Computed values

PBEsol run on Mo6RuCo (Pm-3) finished: net magnetic moment = 0.14 μB/atom
SCAN run on Cu3Au-type Ni₃Pt, +2% biaxial strain in the (110) plane, other dimensions held finished: net magnetic moment = 0.75 μB/atom; vs experimental value: unstrained Ni3Pt (Cu3Au type, Pm-3m): saturation moment per atom = 0.415 μB (0 K, ordered state)
MS-PBEl run on CoCrNi₂ (P4/mmm, No. 123), on the lattice of CrCoPt2 finished: net magnetic moment = 1.54 μB/atom
PBEsol+U run on Al₃GdLa₂Te₆ (P1, No. 1) finished: net magnetic moment = 0.58 μB/atom
optB86b-vdW run on Ni₂RhY (C2/m, No. 12) finished: net magnetic moment = 0.19 μB/atom
SOGGA run on As₂FeO (Pmc2₁, No. 26) finished: net magnetic moment = 0.00 μB/atom
r2SCAN run on BaIrO₆Pd (P312, No. 149) finished: net magnetic moment = 0.33 μB/atom
r2SCAN run on CoGaMn₂ (P4mm, No. 99) (remark: doubtful: a reported test of magnetic order or of stability may not show what is said of it) finished: net magnetic moment = 1.97 μB/atom; vs experimental value: CoGaMn2 (F-43m): net moment = 0.512 μB/atom (at 2 K, by magnetometry, on a single crystal)
r2SCAN run on Cu₃Ti₄W (P4/mmm, No. 123), on the lattice of Ti4WZn3 finished: net magnetic moment = 0.29 μB/atom
PBEsol run on L12 Fe₃Ga (Pm3̄m, No. 221), +3% shear strain between [001] and [110] finished: net magnetic moment = 1.71 μB/atom
r2SCAN+SOC run on CaMn2P2 (P-3m1), -0.75% uniaxial strain along [0001] finished: net magnetic moment = 1.22 μB/atom
r2SCAN+rVV10 run on S₃SeTiV (Cm, No. 8) finished: net magnetic moment = 0.18 μB/atom
HSE06 run on AsFe₅Si (P4/mmm, No. 123), -1% biaxial strain in the (001) plane finished: net magnetic moment = 1.92 μB/atom
r2SCAN run on Ti6Rh2MnCo3 (I4mm) finished: net magnetic moment = 0.29 μB/atom
HSE06 run on AuNiO₂ (R3̄m, No. 166) finished: net magnetic moment = 0.25 μB/atom
MVS run on Pd₉Ta₂V (P3̄m1, No. 164) finished: net magnetic moment = 0.27 μB/atom